Computed values

crystal  space group  system  observed  method  result
PbHg5Se2Te4  #8  P = 2 GPa  -  r²SCAN-L  calculated smallest direct gap 0.217 eV
LiThNSe  #166  sheared by +2.25% between the [11-20] and [1-100] axes  -  DFT-PBEsol  calculated smallest direct gap 1.918 eV
ordered Zn2SbI0.5Br0.5  #82  -  -  HLE17  calculated smallest direct gap 1.508 eV
NaBaAs  #194  -  -  DFT-HSE06  calculated smallest direct gap 0.245 eV
Na2Te  P4/nmm  -  -  DD-RSH-CAM  calculated smallest direct gap 2.865 eV
α-zinc pyrovanadate  -  sheared by +1.5% between the [010] and [100] axes  -  DFT-PBEsol  calculated smallest direct gap 2.539 eV
YCd2NbO6  #146  -  -  WC  calculated smallest direct gap 2.541 eV
ordered Sc0.25In0.5Ga0.25N  #160  -  -  DFT-r2SCAN  calculated smallest direct gap 1.729 eV
Al3NPAs  Imm2  -0.5% uniaxial strain along [010]  -  MVS  calculated smallest direct gap 1.200 eV
Ba2H3Br  #164  -  -  DFT (LDA)  calculated smallest direct gap 2.140 eV
LaFI2  #194  -  -  DFT (LDA)  calculated smallest direct gap 2.452 eV
AgCu2PTe4  #121  -  -  DFT-HSE06  calculated smallest direct gap 0.807 eV; hole mass (harmonic mean over directions) 0.187 m_e
distrontium stannate  #11  at the lattice parameters of Sr2GeO4  unstrained Sr2SnO4 (Cmce): optical gap = 4.6 eV (roughly, at an unstated temperature, by optical absorption)  DFT-HSE06  calculated smallest direct gap 4.438 eV
barium carbodiimide  #166  (0001) in-plane biaxial strain of +1%, no out-of-plane cell relaxation  -  GW (G0W0@r²SCAN)  calculated smallest direct gap 5.706 eV
BaMgTe2  #63  -  -  GW (G0W0@PBEsol)  calculated smallest direct gap 2.652 eV
Li2ScTlS2Se2  #1  -0.75% [010] uniaxial strain  -  r²SCAN+rVV10  calculated smallest direct gap 2.210 eV
PbSbO2I  #107  -  PbSbO2I (alloy, I4/mmm): band gap = 2.48 eV (UV/Vis diffuse reflectance)  DFT-r2SCAN  calculated smallest direct gap 1.999 eV
hexagonal diamond Si  P63/mmc  +0.75% biaxial strain in the (0001) plane  unstrained Si (crystalline silicon, Fd-3m): smallest direct gap = 3.35 eV (E0' transition)  TPSS  calculated smallest direct gap 1.111 eV
K2AcLaSe4  #10  at the lattice parameters of K2AcLaS4  -  DFT-r2SCAN  calculated smallest direct gap 2.548 eV
Cd4SbAsI2  #82  -  -  r²SCAN0  calculated smallest direct gap 2.281 eV
Bi2O2Se  I4/mmm  -  -  DD-RSH-CAM  calculated smallest direct gap 2.095 eV
HgZn2S2Se  #44  -  -  DFT-PBEsol  calculated smallest direct gap 0.516 eV
ordered PbZnS0.5Te1.5  #6  -  -  OFR2  calculated smallest direct gap 0.673 eV
RuAsTe  #14  sheared by +5.4% between the [100] and [010] axes  -  DFT-HSE06  calculated smallest direct gap 1.751 eV; energy relative to the unstrained cell 19.56 meV/atom; shear stress 5.933 GPa
CsAgHfF6  #149  -  -  HSE12  calculated smallest direct gap 6.059 eV
KLa2NbO6  C2/m  -2% biaxial strain in the (001) plane  -  HSEsol  calculated smallest direct gap 5.178 eV; energy relative to the unstrained cell 8.680 meV/atom; mean in-plane stress, positive in tension -4.653 GPa
WSeCl4  #2  at the lattice parameters of WSCl4  -  DD-r²SCANH  calculated smallest direct gap 2.972 eV
CdZn5S4Se2  #156  P = 2 GPa  -  DFT (LDA)  calculated smallest direct gap 1.240 eV
TaRhPb  F-43m  -  -  GW (G0W0@HSE06)  calculated smallest direct gap 2.164 eV
ordered Mg0.5Hg0.5S0.25Se0.75  #156  (10-10) in-plane biaxial strain of -1%  -  r²SCAN+rVV10  calculated smallest direct gap 0.423 eV
ordered In0.5Al0.25Ga0.25S  #8  (010) in-plane biaxial strain of -0.5%  -  DD-r²SCANH  calculated smallest direct gap 2.165 eV
TeOF2  #29  -  -  HSE06+D3(BJ)  calculated smallest direct gap 4.728 eV